Calculated properties

According to LDA, GaN [#194] (at 3 GPa) has an average volume per atom of 14.0 A^3/atom. In the lab, GaN (P63mc) at ambient pressure shows a volume of 11.52 Å³/atom (diffraction).
At the PBE level, Nd2Co3Al9 [#63] shows an average volume per atom of 16.4 A^3/atom.
At the SevenNet-l3i5 (machine-learned potential) level, InGa2Al3P6 [Cm] shows an average volume per atom of 21.6 A^3/atom.
At the r²SCAN level, Ag5In4Sn [#8] (+1% biaxial strain in the (010) plane) shows an average volume per atom of 21.8 A^3/atom.
According to PBE+U, Sr2MnFeO5 [#69] has an average volume per atom of 14.0 A^3/atom.
At the PBE level, Ga2AlAs3 [Cm] shows an average volume per atom of 23.9 A^3/atom.
According to PBE, Ge5SnN8 [#6] has an average volume per atom of 13.6 A^3/atom.
According to r²SCAN, AlNbC2 [P-6] has an average volume per atom of 11.6 A^3/atom.
At the GFN1-xTB (tight binding) level, GeBi4Te7 [#164] (+1% biaxial strain in the (0001) plane) shows an average volume per atom of 29.0 A^3/atom.
According to PBE, LaPd3B [Pm-3m] (at 8 GPa) has an average volume per atom of 16.3 A^3/atom. As measured, LaPd3B (Pm-3m) at ambient pressure has a volume of 15.13 Å³/atom (diffraction).
At the PET-OMat-S (machine-learned potential) level, TaWMo2N4 [P3m1] (-0.5% uniaxial strain along [0001]) shows an average volume per atom of 10.3 A^3/atom.
At the r²SCAN level, Na4HgAs2 [#166] shows an average volume per atom of 28.1 A^3/atom.
According to GFN1-xTB (tight binding), HfSi3C4 [#156] has an average volume per atom of 12.6 A^3/atom.
At the PBE+U level, Dy2Gd2Ni13B4 [#65] shows an average volume per atom of 13.5 A^3/atom.
At the MACE-MPA-0 (machine-learned potential) level, SnSi2Ge3 [#156] (-1.5% uniaxial strain along [1-100]) shows an average volume per atom of 24.0 A^3/atom.
At the PET-OMat-S (machine-learned potential) level, InGaAl4N6 [#156] (at 5 GPa) shows an average volume per atom of 11.3 A^3/atom.
At the revPBE+D3 level, Ga7P5As2 [#160] shows an average volume per atom of 21.7 A^3/atom.
At the vdW-DF-C09 level, MnBr2 [#136] (remark: not the ground state) shows an average volume per atom of 25.5 A^3/atom.
At the PBE level, Ru3Cu3Al2 [R-3m] shows an average volume per atom of 13.5 A^3/atom.
According to rev-vdW-DF2, TiMo3S8 [#187] (-1% biaxial strain in the (0001) plane) has an average volume per atom of 18.0 A^3/atom.
At the GFN1-xTB (tight binding) level, Cu7Al [P2/m] (remark: doubtful: it relaxed to a cell whose proportions differ from the given one's by over 8%) shows an average volume per atom of 14.6 A^3/atom.
At the GFN1-xTB (tight binding) level, Mo4SSe7 [#156] (-1.6% biaxial strain in the (0001) plane) (remark: doubtful: it relaxed to a cell whose proportions differ from the given one's by over 8%) shows an average volume per atom of 19.4 A^3/atom.
At the MEAM (force field) level, PtAl [#166] shows an average volume per atom of 14.7 A^3/atom.
At the r²SCAN level, YGa2Al3N6 [#8] shows an average volume per atom of 11.9 A^3/atom.